We ran r²SCAN on a neutral vacancy on the vanadium sublattice (v_V) in VW₂CN₂ (space group P-6m2) (simulation box of 24 atoms) and found that its density of states N(E) averaged over approximately E_F ± 0.4 eV is 0.319 states/eV per atom. When a phosphorus dopant on a sulfur site (P_S) (1-fold site) in BiSbOS₂ (space group P4/nmm) (P doping level: 25%) is calculated with DD-r²SCANH (remark: doubtful), the calculated electronic gap between occupied and empty levels is 0.000 eV, the total magnetic moment per cell is 0.499 Bohr magnetons and the max. atomic spin moment m_s is 0.199 Bohr magnetons. When W substituting for Si (site 2 of 2) in SiSe2 (space group P21/c) (1 in 8) is calculated with r²SCAN+D3(BJ), the substitutional energy is 2.40 eV. We ran rMS-RPBEl on a nickel dopant on a titanium site (Ni_Ti) in cubic titanium trialuminide (Ni doping level: 25%) and found that its density of states N(E) averaged over approximately E_F ± 0.4 eV is 0.417 states/eV per atom. We ran PBEsol+D3 on MgCu2SiSSe3 (space group Cm) and found that its CBM effective mass is 0.16 m_0. When Sn substituting for Mo in Zn2Mo3O8 (space group P63mc) (1 in 6) is calculated with HSEsol+SOC (remark: doubtful: this method may have relaxed the cell to another structure than the given one), the calculated widest band gap in the vicinity of the Fermi level is 1.265 eV and the calculated electronic gap between occupied and empty levels is 1.265 eV. Measurements on undoped Zn2Mo3O8 (polar hexagonal A2Mo3O8 (kamiokite type), P63mc) find a band gap of 1.75 eV (single crystal, optical transmittance). We ran PET-OMAD-S (machine-learned potential) on the (100) surface plane of BaZnOS (barium zinc oxysulfide) (space group Pca2₁) (thickness t = 12.5 Å) and found that its specific surface energy is 0.40 J m-2. When the HgSnS(11-20) surface (space group P3m1) (thickness t = 5.9 Å) is calculated with r²SCAN, the valence band maximum below the vacuum level is 5.00 eV.